Task: estimate the HSE06 result for ordered Al0.25In0.75P (Pm-3m) (remark: without LO-TO splitting).
Answer: maximum zone-center phonon frequency (no LO-TO splitting) 294 cm⁻¹

Q: What does r2SCAN give for ordered AlP0.6As0.2Sb0.2 (R3m)?
A: The average volume per atom is 22.6 Å^3/atom.

Task: estimate the WC result for alpha-VIr (-1.5% strain applied along the [100] axis) (remark: doubtful: the average over energy may be far from the value at the Fermi level itself, and can even change the other way).
Answer: DOS near EF (about ±0.2 eV) 0.635 states/eV per atom

Task: estimate the r2SCAN+SOC result for CuAsS (P-3m1).
Answer: DOS near EF (about ±0.2 eV) 0.270 states/eV per atom

Task: estimate the HSE06 result for ordered W0.5Mo0.5O3 (R3m) (uniaxial [0001] strain of +2%, laterally clamped) (remark: doubtful: two programs disagree under PBEsol).
Answer: lowest zone-center optical phonon frequency (negative if imaginary) 57.70 cm⁻¹

As measured, ZnTe (F-43m) has a volume of 28.08 Å³/atom (diffraction).
Task: estimate the PBEsol result for the zinc telluride ZnTe (P6_3/mmc).
Answer: average volume per atom 22.9 Å^3/atom

Task: estimate the BLYP result for the cadmium scandium oxide CdSc3O (Pm-3m).
Answer: DOS near EF (about ±0.2 eV) 0.503 states/eV per atom, isotropic shear modulus μ (Hill approximation) 62.38 GPa, Hill-averaged Young's modulus 152.3 GPa, second-order elastic constant C11 167.6 GPa, second-order elastic constant C12 52.45 GPa and second-order elastic constant C44 65.82 GPa

Task: estimate the PET-MAD-S 1.6+D3(BJ) (machine-learned potential) result for ordered Mg0.25Cd0.25Zn0.5Se (I-42m).
Answer: average volume per atom 24.6 Å^3/atom

Q: What does PBEsol give for intermetallic SnAgIn (P4/nmm) (remark: without LO-TO splitting)?
A: The maximum zone-center phonon frequency (no LO-TO splitting) is 127 cm⁻¹.

Task: estimate the GFN1-xTB (tight binding) result for NiAs-type AlP (at 2 GPa) (remark: without LO-TO splitting).
Answer: maximum zone-center phonon frequency (no LO-TO splitting) 280 cm⁻¹

Task: estimate the PBEsol result for TiSi2C3 (P3m1).
Answer: isotropic shear modulus μ (Hill approximation) 73.37 GPa, Hill-averaged Young's modulus 196.2 GPa, second-order elastic constant C11 387.8 GPa, second-order elastic constant C12 114.3 GPa and second-order elastic constant C13 98.98 GPa

Task: estimate the r2SCAN result for the potassium yttrium indium bromide KYIn2Br6 (R3) (remark: doubtful).
Answer: hole effective mass (harmonic mean over directions) 2.012 mₑ

Q: What does LDA give for GaAl2N2As (P2_1)?
A: The formation enthalpy is -0.89 eV per atom.

Measurements on unstrained TiO (Fm-3m) find a volume of 9.89 Å³/atom (diffraction).
Task: estimate the r2SCAN result for TiO (P-62m) (+4.5% biaxial strain in the (0001) plane).
Answer: average volume per atom 10.9 Å^3/atom

Task: estimate the PBEsol result for the cesium cadmium selenide Cs2CdSe2 (Ibam) (remark: doubtful).
Answer: hole effective mass (harmonic mean over directions) 1.421 mₑ

Task: estimate the MACE-MPA-0 (machine-learned potential) result for the lead cadmium selenide PbCdSe2 (R3m) (constrained to the HgCdSe2 lattice) (remark: without LO-TO splitting).
Answer: maximum zone-center phonon frequency (no LO-TO splitting) 205 cm⁻¹

Q: What does RPA@r2SCAN give for K2TeBr4 (I4/mmm)?
A: The formation enthalpy is -1.35 eV per atom.

Q: What does HSE06 give for the cobalt molybdenum nitride CoMoN2 (P6_3/mmc)?
A: The formation enthalpy is -0.40 eV per atom.

Task: estimate the evGW0@r2SCAN result for the strontium cadmium oxide Sr2CdO3 (Immm).
Answer: computed direct band gap 3.698 eV

Q: What does PET-OMat-S (machine-learned potential) give for intermetallic AgCu3 (Cmmm)?
A: The average volume per atom is 13.4 Å^3/atom.

Task: estimate the rev-vdW-DF2 result for AgCu2AsTe4 (I-42m).
Answer: DOS near EF (about ±0.2 eV) 0.413 states/eV per atom

Task: estimate the PBEsol result for Ti3TaSn2 (P-3m1).
Answer: average volume per atom 17.7 Å^3/atom

Task: estimate the PBEsol result for intermetallic TiTaAl2 (Pmmm).
Answer: B0 143 GPa

Q: What does r2SCAN+D3(BJ) give for HfSn4S6Se4 (P3m1) ((0001) biaxial strain, ε = -0.75%)?
A: The strain perpendicular to the (0001) plane is 0.524 %.

Task: estimate the PET-OMAD-S (machine-learned potential) result for Ge3As4 (P-43m).
Answer: directionally averaged lattice thermal conductivity κL at 300 K 8.654 W m-1 K-1 and orientation-averaged phonon thermal conductivity at 300 K for isotopically pure material 8.927 W m-1 K-1

Task: estimate the AM05 result for intermetallic MnRuNiAl (F-43m).
Answer: B0 203 GPa

Task: estimate the vdW-DF3-opt1 result for the calcium gold antimonide Ca2AuSb (P4/mmm).
Answer: formation enthalpy -0.92 eV per atom

Measurements on CuBr (F-43m) find a band gap of 3.0 eV (zincblende, direct, approximate).
Task: estimate the GFN1-xTB (tight binding) result for gamma-CuBr.
Answer: computed VBM–CBM gap 2.18 eV

Q: What does PET-OMAD-S (machine-learned potential) give for ordered RuAl0.25Ga0.75 (Im-3m)?
A: The formation enthalpy is -0.39 eV per atom.

Q: What does PET-MAD-S 1.6+D3(BJ) (machine-learned potential) give for CaYAgSSe2 (Cmcm)?
A: The average volume per atom is 23.0 Å^3/atom.

Q: What does vdW-DF2 give for the yttrium platinum arsenide YPtAs (P-6m2)?
A: The DOS near EF (about ±0.2 eV) is 0.429 states/eV per atom, the average Fermi velocity is 4.433 10⁵ m/s, the unscreened plasma energy averaged over polarisation directions is 3.422 eV, the unscreened plasma energy in the basal plane is 3.223 eV, the intraband plasma frequency ωp (E ∥ c) is 3.790 eV and the directionally averaged resistivity–mean free path product is 21.76 10⁻¹⁶ Ω m².

Q: What does MACE-MPA-0 (machine-learned potential) give for CdHgZn2Se4 (P-42m) (+4.5% shear strain between [110] and [001])?
A: The strain energy is 4.259 meV atom⁻¹ and the shear stress is 1.128 GPa.